Calculated properties

Experimentally, Cd2P3I (C2/c) has a band gap of 1.74 eV (powder). We ran HSE06@PBE on Cd$_2$P$_3$I [C2/c] and found that its calculated VBM–CBM gap is 1.71 eV.
We ran DFT (PBE) on Ag4AlIn3 [P-6m2] and found that its near-Fermi-level density of states (DOS, window half-width ≈ 0.4 eV) is 0.310 states/eV per atom.
We ran HSEsol on the (10$\bar{1}$0) surface of CaMgS$_2$ [R$\bar{3}$m] (4.5 Å film) and found that its ionization energy is 5.70 eV.
We ran DFT (PBEsol) on a manganese-for-niobium substitution (Mn$_\text{Nb}$) in NbCoCu [Imma] (25% Mn) and found that its near-Fermi-level density of states (DOS, window half-width ≈ 0.4 eV) is 1.111 states/eV per atom, its spin polarisation near the Fermi level is -12.84 %, its total magnetic moment per cell is 4.749 μB and its maximum local spin moment is 3.117 μB.
Experimentally, HGaO2 (α, Pnma) has an optical gap of 5.27 eV (direct allowed transition, sol-gel dip-coated film on quartz, UV-VIS absorption). We ran DFT (PBE) on tsumgallite (HGaO$_2$) and found that its calculated VBM–CBM gap is 3.70 eV.
When a neutral lithium interstitial (Li$_\text{i}$) in LuScSbBi [R3m] (28-atom cell, from the pure elements) is calculated with DFT (PBE) (remark: doubtful), the E$_{form}$ is 0.18 eV.
We ran MACE-MPA-0 (machine-learned potential) on ordered PbTe$_{0.75}$S$_{0.25}$ [Pm$\bar{3}$m] (remark: doubtful: the cell and its end members may not have kept one structure) and found that its mixing enthalpy with respect to Fm$\bar{3}$m PbS and Fm$\bar{3}$m PbTe is 52.34 meV atom⁻¹.
When ordered YSc$_3$Al$_{0.5}$Ga$_{0.5}$N$_5$ [P1] is calculated with DFT (PBEsol), the formation energy per atom is -1.69 eV/atom.
We ran DFT (LDA) on a neutral Ru vacancy in MoRu3 [P63/mmc] (24-atom cell, Mo-rich) and found that its E$_{form}$ is 2.86 eV.
When a neutral vacant nitrogen site (Va$_\text{N}$) (site 3 of 8) in ordered Ge$_{0.5}$Si$_{2.5}$N$_4$ [Pm] (28-atom cell, from the pure elements) is calculated with DFT (PBE) (remark: doubtful), the E$_{form}$ is 4.24 eV.
When the (11-20) surface of W6Mo [R-3] (6.0 Å film) is calculated with MACE-MPA-0 (machine-learned potential), the surface energy γ is 3.46 J m-2.
When the (11$\bar{2}$0) surface of TaMoCN [P3m1] (7.3 Å film) is calculated with DFT (PBE), the surface energy γ is 2.61 J m-2.
We ran DFT (r2SCAN) on the (001) surface of pyrite-type PdAs$_2$ (11.9 Å film) (remark: doubtful: it includes the strain energy of another functional's geometry) and found that its surface energy γ is 0.95 J m-2.
We ran rSCAN on a phosphorus-for-nitrogen substitution (P$_\text{N}$) (next to 5 Ti and 1 Zr) in ordered Zr$_{0.25}$Ti$_{0.75}$N [Cmmm] (1 in 16) (remark: doubtful: it includes the strain energy of another functional's geometry) and found that its energy of substitution is 3.53 eV.
We ran PET-MAD-S 1.6+D3(BJ) (machine-learned potential) on CaMgF$_4$ [I4$_1$md] and found that its volume is 13.1 Å^3/atom.
We ran MACE-MPA-0 (machine-learned potential) on AgCu$_3$O$_2$ [R$\bar{3}$m] and found that its G$_{Hill}$ is 5.13 GPa, its Hill-averaged Young's modulus is 15.03 GPa, its c$_{11}$ is 93.63 GPa, its c$_{12}$ is 67.96 GPa, its c$_{13}$ is 63.11 GPa and its c$_{33}$ is 77.19 GPa.
When bulk W0.5Mo0.5S2 (alloy, P63/mmc) is measured, the smallest direct gap is 1.92 eV (80 K, reflectance). When a sheet of ordered W$_{0.5}$Mo$_{0.5}$S$_2$ [Cm] (2 layers) is calculated with vdW-DF-cx, the calculated minimum vertical band gap is 1.538 eV.
When ordered Mg$_{0.25}$Cd$_{0.5}$Zn$_{0.25}$O [R3m] is calculated with DFT (PBEsol), the calculated largest E$_g$ near the Fermi energy is 0.253 eV and the calculated occupied-unoccupied gap is 0.253 eV.
When the (010) surface of WCrGe$_2$Si$_2$ [Amm2] (6.9 Å film) is calculated with DFT (r2SCAN) (remark: doubtful), the surface energy γ is 1.96 J m-2.
We ran DFT (PBEsol) on Mg$_3$AsP [Cmme] and found that its bulk modulus is 56 GPa.
When a sheet of ordered WSe$_{1.5}$S$_{0.5}$ [Cm] (2 layers) is calculated with PBE+D3(BJ), the calculated minimum vertical band gap is 1.297 eV.
When the (10$\bar{1}$0) surface of PbCdS$_2$ [R$\bar{3}$m] (5.8 Å film) is calculated with DFT (PBEsol), the electron affinity χ is 4.01 eV.
We ran PBE+D3(BJ) on an indium-for-molybdenum substitution (In$_\text{Mo}$) (next to 6 Se) in ordered MoSe$_{1.5}$Te$_{0.5}$ [P3m1] (1 in 8) and found that its lattice parameter a is 3.409 Å, its cell length c is 12.78 Å, its mean dopant-site bond length (CN = 6) is 2.692 Å and its relative change in volume per atom is 3.271 %.
When MoVTe$_4$ [P$\bar{6}$m2] is calculated with DFT (PBEsol), the near-Fermi-level density of states (DOS, window half-width ≈ 0.4 eV) is 0.338 states/eV per atom, the spin polarisation near the Fermi level is -18.25 % and the maximum local spin moment is 1.154 μB.